Compound; Symmetry; Case; Functional; Remark; Result; experiment
C6H5ClN2; P-1, #2; -; r2SCAN+D3(BJ); -; volume 11.3 Å³ per atom; volume = 12.61 Å³/atom (123 K, diffraction)
Pb2BiNaO6; C2/m, #12; -; LDA; -; calculated band gap 0.58 eV; -
Ni6Co2FeMn; P21/m, #11; -; GGA-PBEsol; -; formation energy -0.02 eV per atom; -
Au4Ni3; I4/mmm, #139; uniaxially strained by +2.4% along [100], zero transverse strain; r²SCAN; -; "density of states within about 0.2 eV of the Fermi level 0.786 states/eV per atom; spin polarisation near the Fermi level -53.46 %; largest spin moment on one atom 0.675 μB"; -
Ir2FeIn; P4/mmm, #123; ordered P4/mmm structure with 33% unlike-atom pairs; GGA-PBEsol; -; "density of states within about 0.4 eV of the Fermi level 0.937 states/eV per atom; spin polarisation near the Fermi level 2.88 %; largest spin moment on one atom 2.528 μB; energy relative to the Fm-3m order -75.09 meV/atom"; -
CaGe3Te4; Pm, #6; -; GGA-PBEsol; -; "lowest optical phonon at the zone centre (negative if imaginary) 25.24 cm⁻¹; onset of strong absorption (10 per μm) 0.841 eV; reflectance at 589 nm 61.76 %; refractive index at 589 nm 3.863; extinction coefficient at 589 nm 4.093; refractive index at 193 nm 1.248"; -
Al2GaInAg4S8; Amm2, #38; -; GGA-PBEsol; -; electron effective mass 0.16 electron masses; -
C38-type AlMnGe; -; -; TM; -; "density of states within about 0.2 eV of the Fermi level 0.393 states/eV per atom; spin polarisation near the Fermi level -25.43 %; largest spin moment on one atom 1.855 μB"; ordered moment = 1.4 μB (powder, for Mn, neutron diffraction)
TiMnSb2; P-3m1, #164; parallel magnetic moments; r²SCAN; doubtful; volume 21.8 Å³ per atom; -
Al2InScN4; C2/m, #12; -; GGA-PBEsol; without LO-TO splitting; highest zone-center phonon 652 cm⁻¹; -
PbCa2Cl6; P-31m, #162; ordered P-31m structure with 67% unlike-atom pairs; r²SCAN; -; calculated band gap 4.51 eV; -
rhombohedral BiFeO3; R3c; +4.5% shear strain between [1-100] and [0001]; r²SCAN; -; "largest spin moment on one atom 3.953 μB; energy relative to the unstrained cell 2.807 meV/atom; shear stress 1.541 GPa"; unstrained BiFeO3 (rhombohedrally distorted perovskite, R3c): ordered moment = 4.11 μB (single crystal, for Fe)
Fe6VTi5; Immm, #71; -; SevenNet-l3i5 (machine-learned potential); -; bulk modulus 204 GPa; -
CuAgGa2Se4; Fmm2; -; r²SCAN; -; "density 5.584 g/cm³; mean distance to the nearest neighbour 2.442 Å"; -
Ge3SeTe2; Pmmn; -1.2% uniaxial strain along [100]; BEEF-vdW; -; volume 27.7 Å³ per atom; -
Mg7Se6Te; R3m, #160; -; mBEEF; doubtful: it includes the strain energy of another functional's geometry; formation energy -1.35 eV per atom; -
PoBiBr; P3m1, #156; +2% uniaxial deformation along [11-20]; HSE06+D3; -; "onset of strong absorption (10 per μm) 2.164 eV; reflectance at 589 nm 35.91 %; refractive index at 589 nm 3.944; extinction coefficient at 589 nm 0.415; refractive index at 193 nm 0.624; extinction coefficient at 193 nm 1.640"; -
Ni2Pt2CoFe; P-6m2, #187; pressure: 4 GPa; GGA-PBEsol; -; "lattice constant a 4.035 Å; lattice constant c 5.165 Å; density 14.19 g/cm³; mean distance to the nearest neighbour 2.410 Å; shortest distance from Ni to its first shell of neighbours 2.329 Å; longest distance from Ni to its first shell of neighbours 2.666 Å"; -
InGa2P2As; Pmm2, #25; -; PET-MAD-S 1.6 (machine-learned potential); without LO-TO splitting; highest zone-center phonon 364 cm⁻¹; -
CdLiBN2; I-4m2, #119; -; GGA-PBEsol; without LO-TO splitting; highest zone-center phonon 1681 cm⁻¹; -
AlNi2Hf2As; I-42d, #122; +2% uniaxial deformation along [001]; HSE06; -; volume 16.8 Å³ per atom; -
AgLaCaSe3; P21/m, #11; -; PET-MAD-S 1.6 (machine-learned potential); -; "shear modulus (Hill average) 19.15 GPa; Young's modulus (Hill average) 50.62 GPa; Poisson's ratio (Hill average) 0.322; longitudinal speed of sound in a polycrystal 3.682 km/s; transverse speed of sound in a polycrystal 1.888 km/s; elastic Debye temperature 209.9 K"; -
ordered MnSe0.5Te0.5; Pmmn, #59; under biaxial strain of +3% in the (001) plane, other dimensions fixed; GGA-PBEsol; not the ground state; magnetic moment 2.19 μB per atom; -
ZrCrSb; Pnma; +1.6% uniaxial strain along [010]; PBEsol+DMFT; -; "largest lasting moment of a d shell in the paramagnet 3.582 μB; largest instantaneous moment of a d shell 3.822 μB"; -
Au2Rh2Ca4CN; I4/mmm, #139; -; OFR2; -; density of states within about 0.2 eV of the Fermi level 0.271 states/eV per atom; -
Ba4GeBr10; I4/m, #87; -; AM05; doubtful; hole mass (harmonic mean over directions) 0.909 m_e; -
HP1-SiS2; -; -; r2SCAN+D3(BJ); -; hole mass (harmonic mean over directions) 1.501 m_e; -
C8H9NS; P-1, #2; -; GW (G0W0@r2SCAN); -; calculated smallest direct gap 4.530 eV; -
Ga2Cu2ZrHf; P-6m2, #187; -; r²SCAN; -; volume 16.2 Å³ per atom; -
As4Se2S3; C2/c, #15; -; r2SCAN+D3(BJ); -; volume 25.6 Å³ per atom; -
NiRhTa4; I422, #97; -; MACE-MPA-0 (machine-learned potential); -; lowest optical phonon at the zone centre (negative if imaginary) 61.79 cm⁻¹; -
IrCu5; R32; -; PET-OMat-S (machine-learned potential); -; "shear modulus (Hill average) 54.04 GPa; Young's modulus (Hill average) 146.6 GPa; elastic constant C11 254.2 GPa; elastic constant C12 146.9 GPa; elastic constant C13 109.0 GPa; elastic constant C33 286.9 GPa"; -